GGA-PBEsol predicts that SnTiO2Se [Pmm2] (at 15 GPa) has a lattice constant a of 3.846 Å, a lattice constant b of 4.759 Å, a lattice constant c of 3.859 Å, a density of 6.525 g/cm³, a mean distance to the nearest neighbour of 2.142 Å and a shortest distance from Se to its first shell of neighbours of 2.454 Å.
LDA predicts that Ag3SnP7 [P21/m, no. 11] has a calculated band gap of 0.33 eV.
GGA-PBE gives GaInO3 [R3c, no. 161] ((0001)-plane biaxial strain: +3%) (remark: doubtful) an energy relative to the unstrained cell of 21.64 meV/atom.
PET-OMat-S (machine-learned potential) gives GdNiSb [F-43m] a longitudinal speed of sound in a polycrystal of 4.308 km/s, a transverse speed of sound in a polycrystal of 2.526 km/s and an elastic Debye temperature of 298.0 K.
PBE+U gives Rb6FeGe2O8 [P-1, no. 2] a volume of 21.4 Å³/atom.
As measured, unstrained BaTiO3 (P4mm) has an electronic permittivity of 5.76 (approximate, square of visible refractive index 2.4) and a refractive index of 2.39 (single crystal, wavelength not explicitly stated). GGA-PBEsol predicts that tetragonal BaTiO3 [P4mm] (-1.2% uniaxial strain along [110]) has a lowest optical phonon at the zone centre (negative if imaginary) of -55.20 cm⁻¹, a mean electronic relative permittivity of 6.136 and a long-wavelength refractive index (mean over directions) of 2.477.
Experimentally, YNi5 (P6/mmm) has a volume of 13.65 Å³/atom (diffraction). AM05 predicts that CaCu5-type YNi5 has a volume of 13.0 Å³/atom.
GGA-PBEsol gives VSn3S8 [P2/m, no. 10] (under uniaxial strain of -2.4% in the [010] direction, other dimensions fixed) a magnetic moment of 0.06 μB/atom.
GGA-PBEsol gives TaSiC2 [P3m1, no. 156] ((0001) in-plane biaxial strain of +2.25%, no out-of-plane cell relaxation) a density of states within about 0.2 eV of the Fermi level of 0.205 states/eV per atom.
r2SCAN+rVV10 predicts that a two-dimensional crystal of TiVPbS6 (at the lattice parameters of TiVSnS6) has a density of states within about 0.2 eV of the Fermi level of 0.391 states/eV per atom.
PBE+U predicts that EuPdCd4 [Cmcm, no. 63] has a formation energy of -0.34 eV/atom.
GGA-PBEsol predicts that CsRbSiBrI5 [Imm2, no. 44] has a volume of 38.4 Å³/atom.
GFN1-xTB (tight binding) predicts that HfTi6C7 [R-3m, no. 166] (remark: without LO-TO splitting) has a highest zone-center phonon of 642 cm-1.
GGA-PBE gives Ba2Mg17Co4 [I-42m, no. 121] a volume of 21.6 Å³/atom.
PET-OMAD-S (machine-learned potential) gives ScTlS2 [P63/mmc, no. 194] ((10-10) in-plane biaxial strain of +2%, no out-of-plane cell relaxation) an energy relative to the unstrained cell of 7.087 meV/atom and a mean in-plane stress, positive in tension of 2.437 GPa.
r²SCAN predicts that CsVMo2O8 [P-3m1, no. 164] (under 8 GPa) has a magnetic moment of 0.17 μB/atom.
GGA-PBE predicts that Cs2LiInI6 [P4/mmm, no. 123] (under 0.5 GPa) has a volume of 41.5 Å³/atom.
GGA-PBEsol gives CoCuNi [P3m1] (on the lattice of CoPdNi) a density of states within about 0.2 eV of the Fermi level of 1.233 states/eV per atom, a mean Fermi velocity of 2.642 10⁵ m/s, a spin polarisation near the Fermi level of -71.48 % and a largest spin moment on one atom of 1.728 μB.
PET-OMat-S (machine-learned potential) gives AgAlCl4 [P-42c, no. 112] a bulk modulus of 7 GPa.
When unstrained AlAs (zincblende, F-43m) is measured, the smallest direct gap is 3.02 eV (300 K, earlier measurement quoted from literature). GGA-PBE predicts that wurtzite AlAs [P63mc] (on the lattice of GaAs) has a calculated smallest direct gap of 1.677 eV.
In experiments on YNbO4 (C2/c), the volume is 12.36 Å³/atom (diffraction). GGA-PBE gives YNbO4 [P-4m2, no. 115] a volume of 11.8 Å³/atom.
LDA predicts that Cd3Sn2MgO6 [P4mm, no. 99] has a volume of 15.4 Å³/atom.
HSE gives a two-dimensional crystal of GeSb2S4 (remark: doubtful: the step to a band edge, which was taken from another method's bands, may not hold here) an ionization potential of 5.10 eV.
GGA-PBEsol gives Al3PAs2 [P63mc, no. 186] a density of 3.287 g/cm³, a mean distance to the nearest neighbour of 2.412 Å, a lattice constant a of 3.957 Å, a lattice constant c of 19.51 Å and a mean distance from the Al site to its 4 nearest neighbours of 2.429 Å.